Within PET-OMat-S (machine-learned potential), Nb₂Cu in P4/mmm (on the lattice of Ga2Cu) is found to have an elastic constant C44 of 51.89 GPa, a Poisson's ratio (Hill average) of 0.413, a longitudinal speed of sound in a polycrystal of 5.564 km/s, a transverse speed of sound in a polycrystal of 2.146 km/s and an elastic Debye temperature of 281.5 K.

Within PBE, InAlP₂ in R3m (+2% biaxial strain in the (0001) plane) is found to have a volume of 24.2 Å³ per atom.

Mo₃VSe₄Te₄ in Cm was studied in PBEsol, where its density of states within about 0.4 eV of the Fermi level equals 0.473 states/eV per atom.

CuGaS₂ in P3m1 was studied in PBEsol, where its formation energy equals -0.52 eV per atom.

Within PBE, Ta₂Nb₂VMoN₆ in P-6 (+3% uniaxial strain along [0001]) (remark: doubtful) is found to have a density of states within about 0.4 eV of the Fermi level of 0.376 states/eV per atom.

In₈P₃As₂Sb₃ in Pm (+3% biaxial strain in the (100) plane) was studied in PBEsol, where its lattice constant a equals 7.452 Å, its lattice constant b equals 8.980 Å, its lattice constant c equals 7.796 Å, its density equals 5.178 g/cm³, its mean distance to the nearest neighbour equals 2.642 Å and its shortest distance from In to its first shell of neighbours equals 2.566 Å.

Within GW (G0W0@PBE), C in Fd-3m (-1.5% biaxial strain in the (111) plane) is found to have a calculated band gap of 5.42 eV. Experimentally, C (diamond, Fd-3m) has a band gap of 5.45 eV (undoped).

Within PBEsol, Ag₆GaSn in Pmm2 (-1.5% biaxial strain in the (001) plane) (remark: doubtful) is found to have an energy relative to the unstrained cell of 3.599 meV/atom.

Hg₂Zn₂S₃Se in P3m1 was studied in PBE (remark: without LO-TO splitting), where its highest zone-center phonon equals 305 cm⁻¹.

Within HSE06@PBE, Cs₂Al₂SO₃ in R-3m (+1.5% biaxial strain in the (0001) plane) is found to have a calculated smallest direct gap of 4.538 eV.

Within PBEsol, TaNbMo4P6 in Cm (-3% biaxial strain in the (100) plane) (remark: doubtful: the average over energy may be far from the value at the Fermi level itself, and can even change the other way) is found to have a density of states within about 0.4 eV of the Fermi level of 0.421 states/eV per atom.

W2Re in Fmmm (+1% biaxial strain in the (001) plane) was studied in EAM (force field), where its energy relative to the unstrained cell equals 7.211 meV/atom and its mean in-plane stress, positive in tension equals 6.903 GPa.

α-cristobalite SiO₂ in P4₁2₁2 (+1.2% biaxial strain in the (001) plane) was studied in BKS (force field), where its energy relative to the unstrained cell equals 0.894 meV/atom and its mean in-plane stress, positive in tension equals 0.927 GPa.

Within PBEsol, zincblende CdS in F-43m is found to have a lattice constant a of 5.835 Å, a density of 4.832 g/cm³, a mean distance to the nearest neighbour of 2.526 Å, a shortest distance from S to its first shell of neighbours of 2.526 Å and a longest distance from S to its first shell of neighbours of 2.526 Å. Experimentally, CdS (F-43m) has a = 5.818 Å and a density of 4.82 g/cm³ (cubic).

Within GW (G0W0@PBE), hexagonal BN (+1.5% biaxial strain in the (0001) plane, other dimensions held) is found to have a calculated smallest direct gap of 4.932 eV. Measurements on BN (hexagonal (layered), P63/mmc) find a smallest direct gap of 6.42 eV (film, 300 K, photocurrent excitation spectroscopy).

RuNiAl2 in P4mm (+1% uniaxial strain along [001]) was studied in TPSS, where its density of states within about 0.4 eV of the Fermi level equals 0.457 states/eV per atom, its energy relative to the unstrained cell equals 0.990 meV/atom and its uniaxial stress, positive in tension equals 2.554 GPa.

YInN₂ in P4/mmm was studied in RPBE (remark: doubtful), where its density of states within about 0.2 eV of the Fermi level equals 0.040 states/eV per atom.

Co₅Ge₂Si₃ in C2/m (+1.5% biaxial strain in the (001) plane) was studied in r²SCAN, where its density of states within about 0.2 eV of the Fermi level equals 0.313 states/eV per atom, its spin polarisation near the Fermi level equals 1.94 % and its largest spin moment on one atom equals 0.950 μB.

NbWS2Se2 in P3m1 (-0.8% biaxial strain in the (0001) plane) was studied in PBE+D3(BJ), where its calculated band gap equals 0.00 eV.

Within PBE+D2, AgSbPCl in Amm2 (at 4.5 GPa) is found to have a density of states within about 0.2 eV of the Fermi level of 0.188 states/eV per atom.

Nb in Fm-3m was studied in vdW-DF-cx, where its density of states within about 0.2 eV of the Fermi level equals 1.499 states/eV per atom and its mean Fermi velocity equals 5.176 10⁵ m/s.

Al₄N₃As in P3m1 was studied in r2SCAN+D3(BJ) (remark: doubtful: the cell may not be fully relaxed), where its formation energy equals -0.78 eV per atom.

A sheet of TiPSe3 (on the lattice of TiPS3) was studied in LDA (remark: doubtful), where its magnetic moment equals 0.09 μB per atom.

GaTaAs₂I₂ in Pm (at 1 GPa) was studied in LDA, where its volume equals 24.1 Å³ per atom.